Calculated properties

Al7NP6 in I-4m2
functional: PET-MAD-S 1.6+D3(BJ) (machine-learned potential)
remark: without LO-TO splitting
highest phonon wavenumber at q = 0 (without LO–TO splitting): 572 1/cm

BiO2 (bismuth dioxide) in C2/c, +2% isotropic strain within the (001) plane
functional: r2SCAN meta-GGA
average electron effective mass: 0.69 m0

PbHfO3 (lead hafnate) in Ima2
functional: DFT (PBEsol)
cell volume per atom: 14.9 Å^3/atom
expt.: PbHfO3 (Pbam): volume = 14.10 Å³/atom (100 K, diffraction)

Cu2GaScS4 in I-4
functional: DFT (PBEsol)
formation energy: -0.89 eV per atom

BGaN2 in P-6m2
functional: RPA@r2SCAN
formation energy: 0.11 eV per atom

ScNi2 in Fd-3m
functional: DFT (PBEsol)
average DOS within approximately ±0.2 eV of the Fermi level: 0.723 states/eV per atom
modulus of rigidity (Hill average): 71.40 GPa
polycrystalline Young's modulus (Hill): 186.4 GPa
C11: 229.0 GPa
C12: 124.6 GPa
C44: 88.09 GPa

wurtzite indium antimonide in P63mc, uniaxial ε_[0001] = +2.4%, ε⊥ = 0
functional: DFT-LDA
total energy per atom referenced to zero strain: 4.523 meV/atom
σ (uniaxial, tension positive): 2.152 GPa

C6H6Te6 in P21/c
functional: rVV10
bulk elastic modulus: 14 GPa

ordered AlP0.25As0.25Sb0.5 in I-42m
functional: HSE06 hybrid DFT
computed min. direct gap: 1.639 eV

Sb2SSeTe in C2/m, -1% biaxial strain in the (100) plane
functional: r2SCAN+D3(BJ)
cell volume per atom: 27.8 Å^3/atom

AgIr2Ru4 in Imm2, under 2 GPa
functional: r2SCAN meta-GGA
maximum first-shell Ag–neighbour separation r_max: 2.838 angstrom
volume strain εV: -0.721 %

AgAl2Ni in Fm-3m
functional: PET-OMat-S (machine-learned potential)
bulk elastic modulus: 128 GPa